DFT results

formula & symmetry & case & theory & remark & result & expt. \\
\hline
ordered Si0.5Ge0.5 & Cm, #8 & biaxial ε∥ = +1.6%, (001) plane & CHGNet 0.3.0 (machine-learned potential) & - & E_strain 1.650 meV/atom; average in-plane normal stress (+ tensile, − compressive) 0.719 GPa & - \\
BaFe4O6 & C2/m & - & DFT (r2SCAN) & - & largest local spin magnetic moment μ_spin 3.820 μ_B & - \\
cubic GeS & Fm-3m, #225 & - & DFT (r2SCAN) & - & Hill shear modulus 53.48 GPa; E_VRH 127.6 GPa; C11 187.9 GPa; C12 9.93 GPa; C44 37.54 GPa & - \\
HfZr2S3Se3 & P3m1 & - & r²SCAN+D3(BJ) & - & V/N 24 Å³/atom & - \\
hcp Co & - & biaxial ε∥ = -0.8%, (0001) plane & DFT (r2SCAN) & without LO-TO splitting & maximum zone-center phonon frequency (no LO-TO splitting) 121 1/cm & - \\
Cd2Zr & I4/mmm, #139 & +3% biaxial strain in (001), no Poisson relaxation & DFT (PBEsol) & - & avg. NN distance rNN 3.084 Å; minimum first-shell distance around Zr 3.109 Å; distance from zirconium to the furthest atom in its first coordination sphere 3.212 Å & - \\
ordered In0.5Ga0.125Al0.375N & P3m1, #156 & - & DFT (r2SCAN) & - & average electron effective mass 0.16 m0 & - \\
ordered MoS1.25Se0.25Te0.5 & Cm, #8 & biaxial ε∥ = -1.5%, (100) plane & rev-vdW-DF2 & - & E_strain 6.386 meV/atom; average in-plane normal stress (+ tensile, − compressive) -3.367 GPa & - \\
Al3As2Sb & P3m1, #156 & lattice fixed to that of Ga3SbAs2 & DFT (PBEsol) & - & C33 131.4 GPa; C44 30.60 GPa; Poisson's ratio (Hill) 0.281; speed of sound (longitudinal, polycrystalline) 5.383 km s⁻¹; S-wave velocity of the polycrystalline material 2.972 km s⁻¹; elastic-constant Debye temperature TD 338.9 K & - \\
HfBiCl & - & sheet, +2% biaxial strain in its plane & PW91 & doubtful & E_strain 6.730 meV/atom & - \\
CCa2LaP & P4mm, #99 & biaxial ε∥ = +1.5%, (001) plane & DFT (r2SCAN) & - & calculated E_gap 0.0 eV & - \\
GeSiO4 & F-43m & at 5 GPa & DFT (r2SCAN) & - & average electron effective mass 0.53 m0 & - \\
Al2PtRh & P4/mmm, #123 & - & LDA (VWN) & - & electronic density of states near the Fermi level (within about 0.2 eV) 0.412 states/eV per atom; average band velocity magnitude at EF 5.818 10⁵ m/s & - \\
BaHf2O6Pb & P4/mmm, #123 & - & WC & - & average electron effective mass 0.65 m0 & - \\
Cd4SSe2Te & P4mm & - & rev-vdW-DF2 & - & electronic density of states near the Fermi level (within about 0.2 eV) 0.188 states/eV per atom & - \\
MnFePdNi & P4mm & - & DFT (LDA) & doubtful: it relaxed to a cell whose proportions differ from the given one's by over 8% & ΔHf 0.1 eV/atom & - \\
ordered In0.75Ga0.25Se & P3m1, #156 & - & PBE+D3(BJ) & - & a-axis lattice constant 3.963 Å; unit-cell edge length c 16.59 Å; density ρ 5.372 g/cm³; avg. NN distance rNN 2.616 Å; minimum first-shell distance around Ga 2.539 Å; distance from gallium to the furthest atom in its first coordination sphere 2.627 Å & - \\
AlB7P8 & Imm2 & - & r²SCAN+rVV10 & - & average electron effective mass 0.35 m0 & - \\
ordered Hf0.2Zr0.8N & R-3m, #166 & - & PET-OMat-S (machine-learned potential) & - & C44 159.4 GPa; Poisson's ratio (Hill) 0.269; speed of sound (longitudinal, polycrystalline) 6.983 km s⁻¹; S-wave velocity of the polycrystalline material 3.925 km s⁻¹; elastic-constant Debye temperature TD 567.2 K & - \\
rock salt CSi & Fm-3m, #225 & - & DFT (r2SCAN) & - & V/N 8 Å³/atom & CSi (R3m): volume 10.35 Å³/atom (diffraction) \\
BiCl6NaRb2 & P4/mmm, #123 & biaxial ε∥ = +1%, (001) plane & DFT (PBE) & - & V/N 35 Å³/atom & - \\
ordered Sc0.5In0.5N & R-3m, #166 & biaxial ε∥ = +3%, (11-20) plane & PET-OMat-S (machine-learned potential) & without LO-TO splitting & maximum zone-center phonon frequency (no LO-TO splitting) 529 1/cm & - \\
Fe2N & P-31m, #162 & - & optB88-vdW & doubtful: it includes the strain energy of another functional's geometry & ΔHf -0.1 eV/atom & Fe2N (phase not stated): formation enthalpy -3.762 kJ/mol, or -0.013 eV/atom (298 K) \\
Ge4NiPd2Pt & Pm, #6 & - & DFT (r2SCAN) & - & electronic density of states near the Fermi level (within about 0.2 eV) 0.289 states/eV per atom & - \\